Simulation summary

Crystal	Space group	Case	Method	Remark	Result	expt.
PdAuCu2In8	I4/mmm, No. 139	-	HSE06	-	DOS within ~0.4 eV of E_F 0.323 states/eV per atom	-
Ti3MoCo2Si2Ge	Ima2, No. 46	-	HSE06	-	DOS within ~0.4 eV of E_F 0.354 states/eV per atom	-
In5AlP2As4	P4mm, No. 99	+2% uniaxial strain parallel to [110]	WC	-	DOS within ~0.4 eV of E_F 0.461 states/eV per atom	-
Ti3MoPd2	P-3m1, No. 164	under 16 GPa	BEEF-vdW	-	DOS within ~0.4 eV of E_F 0.983 states/eV per atom	-
Ni2AgS4	P2/m, No. 10	-	rMS-RPBEl	-	DOS within ~0.4 eV of E_F 0.323 states/eV per atom	-
YRu3AlSn	P63/mmc	+1.2% biaxial strain in the (0001) plane	r2SCAN	-	DOS within ~0.4 eV of E_F 1.030 states/eV per atom; strain energy 3.927 meV/atom; average in-plane stress (tensile positive) 2.924 GPa	-
TiMnPtZn	I-4m2, No. 119	-	OFR2	-	DOS within ~0.4 eV of E_F 0.750 states/eV per atom; largest atomic spin magnetic moment 3.080 Bohr magnetons	-
TaVAl6	Cmmm, No. 65	-	BEEF-vdW	-	DOS within ~0.4 eV of E_F 0.237 states/eV per atom	-
Pt2CoPdNi4Si4	Amm2	-0.5% biaxial strain in the (001) plane	optB86b-vdW	-	DOS within ~0.4 eV of E_F 0.350 states/eV per atom	-
NbMo3Se6Te2	P3m1	-	LDA	-	DOS within ~0.4 eV of E_F 0.256 states/eV per atom	-
CrPt12Zn3	P4/mmm, No. 123	(001)-plane biaxial strain: -1.5%, cell clamped out of plane	r2SCAN	-	DOS within ~0.4 eV of E_F 0.762 states/eV per atom; spin polarization near the Fermi level 13.49 %; largest atomic spin magnetic moment 2.913 Bohr magnetons; strain energy 11.16 meV/atom; average in-plane stress (tensile positive) -8.521 GPa	-
Pb3SnHg2Te6	Cmmm, No. 65	-	LDA	-	DOS within ~0.4 eV of E_F 0.350 states/eV per atom	-
AgCu2O4	Imma, No. 74	(010)-plane biaxial strain: -1.5%, cell clamped out of plane	rSCAN	-	DOS within ~0.4 eV of E_F 0.434 states/eV per atom	-
Fe3PtNi2	Pmma, No. 51	-	HSEsol	-	DOS within ~0.4 eV of E_F 0.438 states/eV per atom; spin polarization near the Fermi level -48.64 %; largest atomic spin magnetic moment 3.392 Bohr magnetons	-
Fe5Co6In	Immm	-	r2SCAN	-	DOS within ~0.4 eV of E_F 0.264 states/eV per atom; spin polarization near the Fermi level 9.39 %; largest atomic spin magnetic moment 3.112 Bohr magnetons	-
Ba5Ga5Cd	P-6m2, No. 187	-	r2SCAN	-	DOS within ~0.4 eV of E_F 0.588 states/eV per atom	-
Ni3In	Pm-3m, No. 221	nonmagnetic calculation	r2SCAN	-	DOS within ~0.4 eV of E_F 1.191 states/eV per atom; energy with respect to the ferromagnetically initialized state 24.22 meV per Ni atom	-
ZrMn6Ge6	P6/mmm, No. 191	120° spin configuration	HSE06	-	DOS within ~0.4 eV of E_F 0.349 states/eV per atom; largest atomic spin magnetic moment 3.886 Bohr magnetons	ZrMn6Ge6 (P6/mmm): ordered moment = 2.15 μB (for Mn, 2 K, neutron powder diffraction)
NdRh6Ge4	P-6m2	at 16 GPa	LDA (VWN)	-	DOS within ~0.4 eV of E_F 1.891 states/eV per atom	-
MnRh3O8	R-3m, No. 166	-	LDA (VWN)	-	DOS within ~0.4 eV of E_F 0.735 states/eV per atom; spin polarization near the Fermi level 8.40 %; largest atomic spin magnetic moment 2.511 Bohr magnetons	-
Ga2AlN2Sb	P63mc, No. 186	under 0.5 GPa	HSE06+D3(BJ)	doubtful	DOS within ~0.4 eV of E_F 0.136 states/eV per atom	-
Fe10CoNi	P-1, No. 2	-	MS-B86bl	-	DOS within ~0.4 eV of E_F 0.613 states/eV per atom; spin polarization near the Fermi level -31.54 %; largest atomic spin magnetic moment 2.678 Bohr magnetons	-
Sr9Cd4Bi9	Pbam, No. 55	under biaxial strain of +1% in the (010) plane	r2SCAN+D3(BJ)	-	DOS within ~0.4 eV of E_F 0.272 states/eV per atom; strain energy 1.407 meV/atom; average in-plane stress (tensile positive) 0.629 GPa	-
Ta2Nb9	C2/m	-	r2SCAN	-	DOS within ~0.4 eV of E_F 1.366 states/eV per atom	-